At the r2SCAN level, Cu<sub>2</sub>AgAu<sub>2</sub>Ga<sub>2</sub> (space group C2/m) shows a volume of 15 Å³/atom.
At the r2SCAN level, Sc4AsP3 (space group Cmmm) shows a volume of 19 Å³/atom.
According to r2SCAN, ZrTi<sub>2</sub>Nb (space group Pmma) has a volume of 19 Å³/atom.
According to r2SCAN, Ti<sub>2</sub>TaP (space group Cmcm) has a volume of 15 Å³/atom.
At the r2SCAN level, HfPt7 (space group I4/mmm) shows a volume of 16 Å³/atom.
According to r2SCAN+U, AuU(PO<sub>4</sub>)<sub>2</sub> (space group C2/m) has a volume of 18 Å³/atom.
At the r2SCAN level, BaMnAgP (space group P4/nmm) shows a volume of 24 Å³/atom.
At the r2SCAN level, KAc<sub>2</sub>RuO<sub>5</sub> (space group P4/mbm) shows a volume of 17 Å³/atom.
At the r2SCAN+rVV10 level, Ba<sub>6</sub>Se<sub>3</sub>SCl<sub>2</sub> (space group C2/m) shows a volume of 34 Å³/atom.
At the r2SCAN+rVV10 level, Ag<sub>2</sub>PuBr<sub>8</sub> (space group C2/m) shows a volume of 33 Å³/atom.
At the r2SCAN+U level, Na<sub>3</sub>Co<sub>5</sub>O<sub>10</sub> (space group Cm) shows a volume of 10 Å³/atom.
At the r2SCAN level, CmMnAsO (space group P4/nmm) shows a volume of 18 Å³/atom.
According to r2SCAN, VRh3Al2 (space group P4/mmm) has a volume of 13 Å³/atom.
At the r2SCAN+rVV10 level, C<sub>16</sub>H<sub>11</sub>N<sub>3</sub> (space group P-1) shows a volume of 9 Å³/atom. In experiments on it, the volume is 9.89 Å³/atom (293 K, diffraction).
At the r2SCAN level, V<sub>2</sub>W<sub>5</sub> (space group C2/m) shows a volume of 15 Å³/atom.
At the r2SCAN level, Ba3Zn2 (space group P4/mmm) shows a volume of 40 Å³/atom.
At the r2SCAN level, Ta<sub>2</sub>Au (space group I4/mmm) shows a volume of 18 Å³/atom.
At the r2SCAN+rVV10 level, InSnSe<sub>3</sub> (space group P-31m) shows a volume of 28 Å³/atom.
According to r2SCAN+rVV10, Cs2AgI5 (space group Fmmm) has a volume of 46 Å³/atom.
At the r2SCAN level, Sr4GaSn (space group C2/c) shows a volume of 40 Å³/atom.
At the r2SCAN level, ZnAs (space group P-1) shows a volume of 21 Å³/atom. Measurements on ZnAs (Pbca) find a volume of 19.46 Å³/atom (100 K, diffraction).
According to r2SCAN, WFeRhPt (space group I-4m2) has a volume of 14 Å³/atom.
According to r2SCAN+U, Ce<sub>2</sub>PuO<sub>4</sub>Se (space group P4/mmm) has a volume of 17 Å³/atom.
According to r2SCAN+rVV10, Li2Ba3Cd2As4 (space group P-3m1) has a volume of 27 Å³/atom.
According to r2SCAN, Ba<sub>6</sub>PtAgIn (space group P312) has a volume of 51 Å³/atom.
According to r2SCAN, BaMgAl<sub>3</sub> (space group I-4m2) has a volume of 25 Å³/atom.
According to r2SCAN+rVV10, C<sub>6</sub>H<sub>9</sub>N<sub>3</sub>O<sub>5</sub>S (space group Cc) has a volume of 10 Å³/atom. As measured, C6H9N3O5S (Cc) has a volume of 10.01 Å³/atom (293 K, diffraction).
According to r2SCAN+U+rVV10, Rb2InTiCl6 (space group P21/c) has a volume of 30 Å³/atom.
According to r2SCAN, La3Sn2O (space group Pnma) has a volume of 31 Å³/atom.
At the r2SCAN+rVV10 level, NpSeBr9 (space group P21/m) shows a volume of 33 Å³/atom.
According to r2SCAN, ScFe2Ga2C (space group P4/mmm) has a volume of 13 Å³/atom.
At the r2SCAN level, SrIrAl (space group P4/nmm) shows a volume of 23 Å³/atom.